* (110) orthorhombic Cs2Au2Br3Cl3 surface (Fmm2, #42), 12.0 Å film: vdW-DF2 (remark: doubtful: it includes the strain energy of another functional's geometry) surface energy per unit area 0.21 J m-2
* Ru, (0001) film, about 9 Å thick, with Pd for the outermost Ru: DFT (PBE) DOS near EF (about ±0.2 eV) 1.094 states/eV per atom
* LiGaSe2 (R3m), (11-20) surface, 8.1 Å film: PET-OMAD-S+D3(BJ) (machine-learned potential) surface energy per unit area 0.50 J m-2
* monoclinic ZrSSe (C2/m, #12), nanosheet, 1 layer: DFT (LDA) direction-averaged hole mass mh (harmonic mean) 0.201 m_e
* (11-20) rhombohedral CdSiN2 surface (R3m, #160), 6.3 Å film: DFT (PBE) ionization potential 5.23 eV
* rock-salt TiN (Fm-3m), (001) surface, 14.7 Å film: DFT (PBEsol) DOS near EF (about ±0.2 eV) 0.445 states/eV per atom
* corundum-type In2O3 (R-3c): r2SCAN+D4 volume per atom 12.7 Å³ per atom; vs experiment: volume = 12.61 Å³/atom (diffraction)
* monoclinic ZrTiGe2Si2 (C2, #5), As_Si (14-fold site), 1 in 12: DFT (PBEsol) DOS near EF (about ±0.4 eV) 0.329 states/eV per atom
* zircon-type lutetium vanadate (I41/amd, #141): DFT (PBEsol) volume per atom 12.4 Å³ per atom; vs experiment: volume = 12.80 Å³/atom (298 K, diffraction)
* monoclinic In5Al2As7 (indium aluminum arsenide) (Cm, #8), v_As⁰ (site 2 of 7), 42-atom cell: MS2 (remark: doubtful: the moment doesn't fit the electron count, so bands are partly filled on this k-mesh) total spin moment ms of the cell 0.543 μ_B, largest on-site spin moment 0.057 μ_B
* HfMoAs2 (Imm2): DFT (r2SCAN) (remark: doubtful: it includes the strain energy of another functional's geometry) formation energy from the elements -0.69 eV/atom
* orthorhombic AlRhTa2O8 (aluminum rhodium tantalum oxide) (Imm2, #44): DFT (PBE) (remark: doubtful) direction-averaged hole mass mh (harmonic mean) 1.549 m_e